Computed values

[PBE+U] EuSmB4C8 [#123]: V/N = 10.2 Å^3/atom
[PET-MAD-S 1.6 (machine-learned potential)] CuAu-ordered InGaSb2, biaxial ε_∥ = -4.5%, (110) plane: V/N = 30.4 Å^3/atom
[r²SCAN+D3(BJ)-ATM] WSeTe [#186], biaxial ε_∥ = -2.25%, (0001) plane: V/N = 22.3 Å^3/atom
[LDA] Sn5S4Se [#139]: V/N = 23.7 Å^3/atom
[PET-OMAD-S (machine-learned potential)] Sn2PO4Cl [#40]: V/N = 17.3 Å^3/atom; vs observed: volume = 17.37 Å³/atom (diffraction)
[LDA] SnBiBr [P3m1]: V/N = 31.7 Å^3/atom
[PBEsol] PtPdTe4 [C2/m]: V/N = 24.1 Å^3/atom
[PBEsol] Lu2FeCoC2 [#47], biaxial ε_∥ = -1.2%, (100) plane: V/N = 13.5 Å^3/atom
[LDA] GaSb: V/N = 27.8 Å^3/atom
[LDA] Mn6IrNi [#123]: V/N = 10.6 Å^3/atom
[PET-OMat-S (machine-learned potential)] AgSbS2 [#47]: V/N = 25.2 Å^3/atom; vs observed: AgSbS2 (C2/c): volume = 23.17 Å³/atom (diffraction)
[PBE+D3(BJ)] HfSSe [#156], P3m1-type order, 25% pairs of dissimilar atoms: V/N = 22.9 Å^3/atom
[PBE] LiC [#225]: V/N = 9.9 Å^3/atom; vs observed: LiC (Immm): volume = 11.99 Å³/atom (diffraction)
[r2SCAN] NaCd2 [#227]: V/N = 24.3 Å^3/atom
[CHGNet 0.3.0 (machine-learned potential)] PbSb2O6-type SrSb2O6 [#162], biaxial ε_∥ = -1.5%, (0001) plane: V/N = 14.7 Å^3/atom; vs observed: unstrained SrSb2O6 (P-31m): volume = 14.35 Å³/atom (294 K, diffraction)
[PBEsol] Mg2ZnO3 [#156], biaxial ε_∥ = -2.4%, (0001) plane: V/N = 11.6 Å^3/atom
[MACE-MPA-0 (machine-learned potential)] Tl2Ag2SnS4 [#72]: V/N = 26.2 Å^3/atom
[r2SCAN] ZnCdGeSiO6 [#146], +1% [0001] uniaxial strain: V/N = 10.3 Å^3/atom
[PBE] Ba2CaTi3O9 [#123], biaxial ε_∥ = +1.5%, (001) plane: V/N = 12.9 Å^3/atom
[PBEsol] Si2GeO6 [C222], +1% uniaxial strain along [100]: V/N = 14.7 Å^3/atom
[SCAN] LiSbO3 [#148], biaxial ε_∥ = -1.5%, (11-20) plane: V/N = 10.9 Å^3/atom; vs observed: unstrained LiSbO3 (Pnna): volume = 10.78 Å³/atom (diffraction)
[PET-OMat-S (machine-learned potential)] PdCu3 [#47]: V/N = 12.8 Å^3/atom; vs observed: PdCu3 (P4/mmm): volume = 12.50 Å³/atom (diffraction)
[PBEsol] ZnN2O6 [#205], +3% [111] uniaxial strain: V/N = 11.8 Å^3/atom
[PBE+D3(BJ)] In2TeSe [#160], biaxial ε_∥ = -4.5%, (0001) plane: V/N = 30.2 Å^3/atom
[PET-MAD-S 1.6 (machine-learned potential)] Au2ZnSnS4 [I-42m]: V/N = 22.4 Å^3/atom
[LDA] AlB2N3 [#9]: V/N = 8.7 Å^3/atom
[PBEsol] KLaHfTiO6 [F-43m], at 6 GPa: V/N = 12.3 Å^3/atom
[LDA] Ag2LiScCl6 [Fm-3m]: V/N = 20.9 Å^3/atom
[revPBE] MgSn3O4 [#8], at a pressure of 5 GPa: V/N = 16.6 Å^3/atom
[PBE] K4CdP2 [#166]: V/N = 36.9 Å^3/atom
[SevenNet-l3i5 (machine-learned potential)] Pb4SnSe5 [#139], biaxial ε_∥ = +2.4%, (001) plane: V/N = 30.9 Å^3/atom
[PET-OMat-S (machine-learned potential)] CaSc2NbO6 [#155], at a pressure of 6 GPa: V/N = 12.1 Å^3/atom